VMoSe₄ (Cm) was studied in r2SCAN+D3(BJ), where its V/N equals 19.9 Å3/atom.
Within r2SCAN+rVV10, TaNi2B4 (Immm) (at 4.5 GPa) is found to have a V/N of 8.4 Å3/atom.
Within PET-MAD-S 1.6+D3(BJ) (machine-learned potential), ordered In₀.₆₂₅Ga₀.₃₇₅Se₀.₈₇₅S₀.₁₂₅ (P3m1) is found to have a formation enthalpy of -0.66 eV per atom.
Within SevenNet-l3i5 (machine-learned potential), Sr₂PtNiO₆ (R3̄) ((112̄0) plane strained biaxially by -1%) is found to have an energy relative to the unstrained structure of 1.141 meV per atom and a mean in-plane stress σ_∥ (positive = tensile) of -1.449 GPa.
Within OFR2, C₈H₈N₂O₂ (C2/c) is found to have an effective mass of electrons of 2.39 m₀.
Sc₆Ni₂Ru₃ (Immm) was studied in GGA-PBEsol, where its V/N equals 16.9 Å3/atom.
Within r²SCAN, Ge (Pm-3n) is found to have a theoretical density of 6.272 g/cc, a mean nearest-neighbour (NN) spacing of 2.758 angstrom, an a of 5.358 angstrom and an average first-shell bond length around the Ge site of 3.087 angstrom. In experiments on Ge (fcc, Fd-3m), the density is 5.32 g/cm³ (293 K).
Within HSE06+D3, HgP₂ (P6₃/mmc) (+3% equibiaxial strain in (0001), other strain components zero) is found to have a computed bandgap energy of 0.59 eV.
TiSOCl₆ (P1̄) was studied in HSE06+D3(BJ), where its computed bandgap energy equals 3.70 eV.
Within GGA-PBEsol, Co₃CuAl₃ (R3m) (remark: doubtful) is found to have a formation enthalpy of -0.06 eV per atom.
Within PET-OMat-S (machine-learned potential), ordered CoGe₁.₅Si₀.₅ (Aem2) is found to have a G_Hill of 60.98 GPa, a polycrystalline Young's modulus (Hill) of 158.6 GPa, an isotropic Poisson ratio (VRH) of 0.300, a longitudinal acoustic velocity (polycrystalline average) of 5.482 km/s, a S-wave velocity of the polycrystalline material of 2.928 km/s and a θ_D^el of 402.5 K.
Within r²SCAN, HgMnSeTe (P4̄m2) (remark: not the ground state) is found to have a theoretical density of 6.299 g/cc, a mean nearest-neighbour (NN) spacing of 2.664 angstrom, an a of 4.450 angstrom, a lattice parameter c of 12.30 angstrom and a Mn-site bond length averaged over the 4 nearest neighbours of 2.649 angstrom.
Within DD-r2SCANH, RbMg₄PAs₂ (P4/mmm) is found to have a computed smallest direct gap of 2.233 eV.
Within r²SCAN, Y2NiGe3 (P6/mmm) (-1.5% biaxial strain in the (11-20) plane) is found to have a computed bandgap energy of 0.00 eV.
Ba₃In₂O₆ (I4/mmm) ((001) plane strained biaxially by -0.8%) was studied in HSE, where its computed bandgap energy equals 2.15 eV. Measurements on unstrained Ba3In2O6 (tetragonal, I4/mmm) find a band gap of 2.8 eV (powder).
Within LDA, SrPbW₂O₈ (I4̄) (at the lattice parameters of BaSrW₂O₈) is found to have a computed bandgap energy of 3.83 eV.